Simulation summary

Compound	Symmetry	System	expt.	Functional	Remark	Result
rubidium lithium iridium oxide (RbLi6IrO6)	No. 166	-	-	r2SCAN	-	spacing between the uppermost valence band and the next one of like spin 0.34 eV
Ti<sub>2</sub>ZnGa<sub>3</sub>	Cmmm	-	-	r2SCAN	-	real relative permittivity (n² − k²) at 633 nm 5.9; imaginary permittivity ε″ at 633 nm 20
C<sub>16</sub>H<sub>14</sub>N<sub>2</sub>O	P2<sub>1</sub>/m	-	-	r2SCAN+rVV10	-	electron occupation of the 2p subshell per nitrogen atom 3.3; centre of gravity of the occupied N 2p states with respect to the top of the valence band -4.92 eV
CaZn<sub>2</sub>GaSi	I-4m2	-	-	r2SCAN	-	bandwidth of hyperbolic dispersion 0.41 eV; average imaginary part of the interband relative permittivity (800–2500 nm) 17
L12 Pd<sub>3</sub>Cu	-	-	-	r2SCAN	metallic, and in good metals electrons carry most of the heat	Wiedemann–Franz electronic thermal conductivity at 300 K 130 W/(m K); bulk/shear modulus ratio 3.39; P-wave velocity V<sub>P</sub> 4.72 km s⁻¹; shear-wave speed c<sub>s</sub> 2.17 km s⁻¹; average elastic wave velocity v<sub>m</sub> 2.44 km s⁻¹; θ<sub>Debye</sub> 301 K; minimum lattice thermal conductivity 0.86 W/(m K)
Rb5Zr4F21	P21	-	volume 16.77 Å³/atom (diffraction)	r2SCAN	-	atomic volume 17 A^3/atom
Tl<sub>4</sub>O<sub>3</sub>	P2<sub>1</sub>/m	-	-	r2SCAN+rVV10	-	electron occupation of the 6s subshell per thallium atom 1.4; centre of gravity of the occupied Tl 6s states with respect to the top of the valence band -4.29 eV; electron occupation of the 6p subshell per thallium atom 0.9; centre of gravity of the occupied Tl 6p states with respect to the top of the valence band -3.33 eV; electron occupation of the 2p subshell per oxygen atom 4.9; centre of gravity of the occupied O 2p states with respect to the top of the valence band -2.51 eV
PaTe<sub>2</sub>At<sub>2</sub>	C2/m	-	-	r2SCAN+rVV10	-	minimum Te–Te interatomic distance 2.75 Å; first-neighbor distance r(Pa–Te) 3.13 Å; first-neighbor distance r(Pa–At) 3.22 Å
Pd<sub>2</sub>Pt<sub>7</sub>CuSb<sub>2</sub>	Cmmm	-	-	r2SCAN	-	atomic volume 16 A^3/atom
FePtBr6	C2/c	-	-	r2SCAN+U+rVV10	-	m<sub>dh</sub>* 9.7 m_e; N<sub>V</sub> (300 K) 7.6e+20 cm⁻³; spacing between the uppermost valence band and the next one of like spin 0.15 eV
C2H8CuMoN2O4	P21/c	-	-	HSE06	-	largest sphere-integrated Cu moment magnitude 0.73 μ_B
CaTiIr<sub>2</sub>Ga	I-4m2	-	-	r2SCAN	-	shear modulus μ 35.7 GPa; Young modulus 98.4 GPa; Poisson's ratio ν 0.38; ρ 9.68 g/cm^3; hydrostatic bulk modulus 133 GPa; universal elastic anisotropy index 0.42
KSbSe<sub>2</sub>	P-1	-	-	r2SCAN+rVV10	-	hole effective mass m<sub>h</sub>* at 7° to the [111] axis 1.5 m_e; hole mass m<sub>h</sub> at 16° off the b-axis 4.4 m_e; hole effective mass at 18° from the a axis 6.5 m_e
cesium thulium uranium selenide (Cs2Tm2USe6)	No. 12	-	-	r2SCAN+rVV10	-	absolute local spin moment on U with SOC included and 4f moments omitted 1.89 μ_B
Zr<sub>4</sub>SiTe<sub>2</sub>	I4/mcm	-	-	r2SCAN	-	optical reflectivity R at 450 nm 40 %; optical reflectivity R at 550 nm 45 %; optical reflectivity R at 633 nm 51 %; optical reflectivity R at 650 nm 52 %
NH<sub>4</sub>Gd(C<sub>2</sub>O<sub>4</sub>)<sub>2</sub>·H<sub>2</sub>O	P2/c	-	-	r2SCAN+rVV10	-	formation enthalpy -1.4 eV atom⁻¹
Ca<sub>2</sub>Ga<sub>3</sub>Sn	Cm	-	-	r2SCAN	-	electron occupation of the 5p subshell per tin atom 3.1; band center ε_5p − E<sub>F</sub> of occupied Sn states -2.90 eV
MnTaO3F	P-1	-	-	HSE06	-	theoretical minimum direct energy gap 4.41 eV; theoretical band gap with SOC 4.34 eV
CsRhS<sub>2</sub>	R-3m	-	-	r2SCAN	-	V<sub>zz</sub> at the Cs nucleus -19.5 ×10²¹ V/m²; asymmetry parameter η of the Cs EFG tensor 0.00; unsigned quadrupole coupling constant (QCC) of Cs 1.62 MHz; frequency of the uppermost Cs NQR line 0.347 MHz; V<sub>zz</sub> at the Rh nucleus 0.64 ×10²¹ V/m²; asymmetry parameter η of the Rh EFG tensor 0.00
YZrPd<sub>6</sub>	P4/mmm	-	-	r2SCAN	-	L* (CIELAB colour) 82; CIELAB a* -2; b* -1; CIELAB chroma 3
Y4CO2N	I4/mmm	-	-	r2SCAN	-	formation enthalpy -2.3 eV atom⁻¹
Pd<sub>2</sub>PtAu<sub>3</sub>	P-1	-	-	r2SCAN	-	atomic volume 16 A^3/atom
HfRu<sub>6</sub>Ga<sub>5</sub>	Cmmm	recoil-free γ-ray resonance absorption by ruthenium-99	-	r2SCAN	-	average isomer shift relative to Ru metal -0.53 mm/s
RaEu<sub>2</sub>PdO<sub>5</sub>	P4/mbm	-	-	r2SCAN	-	m* of holes parallel to the (001) plane 8.7 m_e; hole eff. mass (c direction) 4.7 m_e